Computed values

compound; symmetry; system; theory; remark; result; measured
SnZn4Se5; I-4, no. 82; -; MACE-MPA-0 (machine-learned potential); without LO-TO splitting; highest Γ-point phonon frequency 190 1/cm; -
SrZrAs2O8; C2/m; -; PBEsol; -; "Voigt–Reuss–Hill shear modulus 34.16 GPa; Hill-averaged Young's modulus 84.26 GPa; highest Gamma-point phonon wavenumber of the calculated cell 920.9 1/cm; isotropic Poisson ratio (VRH) 0.233; polycrystalline P-wave velocity 4.823 km s⁻¹; transverse acoustic velocity vT in polycrystalline form 2.844 km s⁻¹"; -
Sc6CuP2; P-62m, no. 189; -; N12; doubtful; ΔEf -0.68 eV atom⁻¹; -
BaIn2AgZn; I4mm, no. 107; -; HSE06; -; calculated energy band gap 0.00 eV; -
SrCa5P3At3; Cm, no. 8; 3 GPa; r²SCAN; without LO-TO splitting; highest Γ-point phonon frequency 290 1/cm; -
Li3LaAs2; P-3m1, no. 164; -; LC-ωPBE; -; calculated minimum direct energy gap 5.597 eV; -
Al4PN2Sb; P-4m2; -; r2SCAN-L; -; ΔEf -0.62 eV atom⁻¹; -
Cu2SiSe3; Cmc2_1, no. 36; -; PBEsol; -; Debye temperature from elastic wave velocities 293.6 K; -
Ge3SnO8; P2/m, no. 10; -; r²SCAN; without LO-TO splitting; highest Γ-point phonon frequency 830 1/cm; -
MgScNO; Pmma, no. 51; -; PBEsol; without LO-TO splitting; highest Γ-point phonon frequency 573 1/cm; -
YTi3; Cmcm, no. 63; -; r²SCAN; -; "density 4.722 g cm⁻³; average nearest-neighbor distance ⟨dNN⟩ 2.951 Å; unit-cell edge length a 6.295 Å; b lattice parameter 10.76 Å; lattice constant c 4.828 Å; avg. NN distance at the Y site (12 neighbors) 3.101 Å"; -
MgBiSbF12; P1, no. 1; -; r2SCAN+rVV10; -; atomic volume 13.0 Å^3/atom; -
GdVO4; I41/a; -; SevenNet-0 (machine-learned potential); -; atomic volume 12.6 Å^3/atom; GdVO4 (I41/amd): volume 13.63 Å³/atom (diffraction)
ScGaAl2N4; Cmmm, no. 65; 16 GPa; PBEsol; -; "softest optical mode frequency at q = 0 (negative if unstable) 204.3 1/cm; directionally averaged lattice thermal conductivity κL at 300 K 28.52 W/mK; isotropic average of the lattice thermal conductivity tensor at 300 K in the absence of isotopic disorder 28.77 W/mK"; -
ditantalum silicide; I4/mcm, no. 140; biaxial ε∥ = +1.2%, (110) plane; PET-OMAD-S (machine-learned potential); -; softest optical mode frequency at q = 0 (negative if unstable) 90.55 1/cm; -
Ti5AlC2; P-6m2, no. 187; -; r²SCAN; -; ΔEf -0.69 eV atom⁻¹; -
B3AlPSb3; R3m, no. 160; -; PBEsol; -; electronic density of states near the Fermi level (within about 0.2 eV) 0.252 states/eV per atom; -
TiAu5; Cmmm, no. 65; 5 GPa; EAM (force field); -; atomic volume 16.8 Å^3/atom; -
Pd7Sn; Fm-3m, no. 225; -; HSE06; without LO-TO splitting; highest Γ-point phonon frequency 221 1/cm; -
Ta3NbHf2C6; P3m1; -; TPSS; -; electronic density of states near the Fermi level (within about 0.4 eV) 0.294 states/eV per atom; -
Sn2GeSi5; P3m1, no. 156; biaxial ε∥ = -1.6%, (0001) plane; WC; -; calculated energy band gap 0.00 eV; -
ScZr3C; Pm-3m, no. 221; -; PET-OMAD-S (machine-learned potential); -; "polycrystalline P-wave velocity 5.757 km s⁻¹; transverse acoustic velocity vT in polycrystalline form 3.171 km s⁻¹; Debye temperature from elastic wave velocities 393.0 K"; -
Zr2GaC; R-3m, no. 166; -; r²SCAN; -; ρ(300 K) 22.7 μΩ cm; -
TiAl2Si; Cmcm, no. 63; -; PBEsol+DMFT; -; "long-time d-shell moment in the paramagnet (maximum over sites) 0.100 μ_B; largest unscreened (instantaneous) d-shell local moment 1.664 μ_B; quasiparticle mass renormalization 1.095"; -